* rhombohedral cesium germanium tribromide, shear strain of +2.25% between the [0001] and [11-20] directions: r2SCAN+D3(BJ) calculated smallest direct gap 0.697 eV
* ZnHgCdS3 [No. 156]: r²SCAN shear modulus (VRH average) 19.21 GPa, E_Hill 52.34 GPa, C11 90.21 GPa, C12 47.60 GPa, C13 46.35 GPa
* MgAg6 [I4/mmm], +0.5% uniaxial strain along [100]: EAM (force field) cell volume per atom 18 Å^3/atom
* scheelite-type silver pertechnetate, at p = 3 GPa: mBJ (remark: doubtful) hole effective mass (harmonic mean over directions) 2.587 mₑ
* NbZrC2 [No. 166]: LDA calculated band gap 0.0 eV
* α-molybdenum ditelluride: rVV10 cell volume per atom 27 Å^3/atom; vs expt.: volume = 24.96 Å³/atom (diffraction)
* Ge2BiSbS5 [No. 8], -1.5% axial strain in the [001] direction: r²SCAN unit-cell edge length a 12.30 Å, cell length b 5.517 Å, lattice parameter c 8.564 Å, crystal density 4.748 g/cm3, mean NN distance 2.466 Å, shortest center-to-vertex distance in the Ge coordination polyhedron 2.349 Å
* ordered Mg0.5Hg0.5S [No. 160]: GW (G0W0 from PBEsol) calculated band gap 1.6 eV